| Compound | Symmetry | Theory | K0 [GPa] | measured |
|---|---|---|---|---|
| GaTeI | #156 | r2SCAN+D4 | 20 | - |
| SrRuSn2 | #63 | DFT-r2SCAN | 64 | - |
| Y3NTe3 | #62 | r2SCAN+rVV10 | 51 | - |
| Ta4Pt4In3Ga | #215 | r2SCAN+rVV10 | 185 | - |
| Al13AsP10S3 | P3 | r2SCAN+rVV10 | 74 | - |
| NiAs-type baria | - | DFT-r2SCAN | 75 | BaO (NaCl type, Fm-3m): bulk modulus = 69 GPa |
| Ba4Mn3Ga(P2O7)4 | P1 | r2SCAN+U | 58 | - |
| Ba4W3TeO16 | P-4 | DFT-r2SCAN | 63 | - |
| Li2Cu4Cd4ZnIn4GeSe16 | #25 | r2SCAN+rVV10 | 52 | - |
| MnB4 | Pnnm | DFT-r2SCAN | 280 | MnB4 (monoclinic, Peierls-distorted, P21/c): bulk modulus = 254 GPa (synchrotron powder X-ray diffraction in diamond anvil cell) |
| zirconium nickel stannide | #189 | DFT-r2SCAN | 140 | - |
| Al3S4Cl | #5 | DFT-r2SCAN | 32 | - |
| CaCu3Al2 | P6/mmm | DFT-r2SCAN | 94 | - |
| W5Re2C7 | #38 | DFT-r2SCAN | 415 | - |
| MnAl7Nb7WO32 | #6 | DFT-r2SCAN | 183 | - |
| WTeO6 | #148 | r2SCAN+U | 83 | - |
| Ag2Te3O8 | P21/c | DFT-r2SCAN | 48 | - |
| LaNi4 | #166 | DFT-r2SCAN | 117 | - |
| Zr4Si4As2SeS | #38 | DFT-r2SCAN | 122 | - |
| LiCuO2 | #166 | r2SCAN+U+rVV10 | 138 | - |
| Hf2Ta4C5 | #166 | DFT-r2SCAN | 285 | - |
| barium nickel tantalate | #164 | r2SCAN+U | 154 | - |
| Nb11VB23H | #1 | DFT-r2SCAN | 288 | - |
| lutetium(III) fluoride | #165 | DFT-r2SCAN | 149 | - |
| Ga3BO6 | Pnma | DFT-r2SCAN | 213 | - |
| BaCu3 | R3m | DFT-r2SCAN | 30 | - |
| TiFeCoSi | #166 | DFT-r2SCAN | 210 | - |
| NiGe2O6 | #136 | DFT-r2SCAN | 251 | - |
| Ba2Y(CO3)2F3 | Pbcn | DFT-r2SCAN | 75 | - |
| PbZnTeO6 | P321 | DFT-r2SCAN | 153 | - |
| Th2As2S | #62 | r2SCAN+rVV10 | 87 | - |
| Ba2Sc8Mg3Ir5 | #139 | DFT-r2SCAN | 26 | - |